First-principles data

Gd₂Sn₂O₇ (Fd-3m, no. 227) by r²SCAN → max. atomic spin moment ms 6.751 Bohr magnetons [experimental value: ordered moment 6 μB (pyrochlore, for Gd, 0.1 K, powder neutron diffraction)]
TiRhCoPb (R3m, no. 160) by MS1 → max. atomic spin moment ms 1.649 Bohr magnetons
hexagonal Gd₂O₃, sheared by +5.4% between the [11-20] and [1-100] axes by HSE06 → max. atomic spin moment ms 6.844 Bohr magnetons
OsHBr₂Cl₄ (C2/m, no. 12), (100)-plane biaxial strain: -3% by r2SCAN+D3(BJ) → max. atomic spin moment ms 1.989 Bohr magnetons, E(ε) − E(0) 5.764 meV atom⁻¹, average in-plane stress (tensile positive) -1.259 GPa
LiLa₂RuO₆ (P2₁/c, no. 14), +2.4% equibiaxial strain in (001), other strain components zero by r²SCAN → max. atomic spin moment ms 2.035 Bohr magnetons, optical transition energy (median) 6.536 eV, E(ε) − E(0) 9.353 meV atom⁻¹, average in-plane stress (tensile positive) 5.208 GPa [experimental value: unstrained LiLa2RuO6 (P21/c): ordered moment 2.2 μB (powder, for Ru, neutron diffraction)]
CoCu₃ (Pm-3m, no. 221), uudd state by HSE06 → max. atomic spin moment ms 1.942 Bohr magnetons
Mg2MnN3 (P-1), -3% uniaxial strain along [001] by r²SCAN → max. atomic spin moment ms 1.385 Bohr magnetons
YUO₄ (P4/mmm, no. 123), (001)-plane biaxial strain: +2.4% by rVV10+U → max. atomic spin moment ms 1.243 Bohr magnetons, E(ε) − E(0) 20.12 meV atom⁻¹, average in-plane stress (tensile positive) 9.783 GPa
PbVS3 (Cmc21), spins alternating (001) planes by LDA → max. atomic spin moment ms 0.612 Bohr magnetons
LaCmBr₃Cl₃ (P-6, no. 174), -3% axial strain in the [11-20] direction by MVS → max. atomic spin moment ms 6.572 Bohr magnetons
HoY₂O₄I (P4/mmm, no. 123) by HSE06 → max. atomic spin moment ms 3.933 Bohr magnetons
NaLi₂CrO₄ (I-42m, no. 121) by r²SCAN → max. atomic spin moment ms 0.973 Bohr magnetons